{"compound": "Co7Ag", "space_group": "P-6m2", "system": "uniaxially strained by -1.2% along [11-20]", "method": "EAM (force field)", "V/N [Å3/atom]": 11.9}
{"compound": "Cr6SnP", "space_group": "Pm-3", "method": "vdW-DF-cx", "V/N [Å3/atom]": 12.3}
{"compound": "Hf3S5Se", "space_group": "R3", "method": "r²SCAN+rVV10", "V/N [Å3/atom]": 22.8}
{"compound": "Y4Pt3Ga", "space_group": "Pmm2", "system": "(001) biaxial strain, ε = +1%", "method": "DFT-r2SCAN", "V/N [Å3/atom]": 22.7}
{"compound": "Sr2Ni2CP2", "space_group": "C2/m", "method": "DFT-PBEsol", "V/N [Å3/atom]": 17.3}
{"compound": "RbNbO3", "space_group": "P4mm", "method": "DFT-HSE06", "V/N [Å3/atom]": 16.5, "expt.": "RbNbO3 (P-1): volume 17.27 Å³/atom (diffraction)"}
{"compound": "InGa6As5Bi2", "space_group": "Imm2", "system": "+2.25% biaxial strain in the (001) plane", "method": "DFT-r2SCAN", "V/N [Å3/atom]": 26.6}
{"compound": "Mo2RhAl", "space_group": "P4/mmm", "method": "DFT (LDA)", "V/N [Å3/atom]": 14.3}